Simulation summary

With GFN1-xTB (tight binding), we obtain for wurtzite boron phosphide (+1.6% uniaxial deformation along [11-20], cell otherwise fixed) (remark: without LO-TO splitting) a highest-frequency Γ mode without LO–TO splitting of 778 cm⁻¹. Measurements on unstrained BP (zinc blende, F-43m) find a highest zone-centre phonon of 794 cm⁻¹ (300 K, Raman scattering).

With HSE06, we obtain for YCuOSe (space group P4/nmm) (at 2.5 GPa) a computed E_g of 2.56 eV. In experiments on YCuOSe (P4/nmm) at ambient pressure, the optical gap is 2.58 eV (polycrystal, bulk sample).

With PBEsol, we obtain for trigonal Br6Cs2LiRh (space group P-3m1) a C44 of 2.58 GPa, a max. Γ phonon freq. (computed cell) of 289.5 cm⁻¹, a Poisson's ratio (Hill) of 0.284, a longitudinal sound velocity v_l (polycrystalline) of 2.029 km/s, a S-wave velocity of the polycrystalline material of 1.114 km/s and a θ_D from the mean sound velocity of 118.4 K.

Calculations on monoclinic AlAsB2PSb (space group Cm) with vdW-DF-cx (remark: doubtful: the gap is so narrow that the bands may be inverted) yield an orientationally averaged effective hole mass (harmonic average) of 0.274 m_0.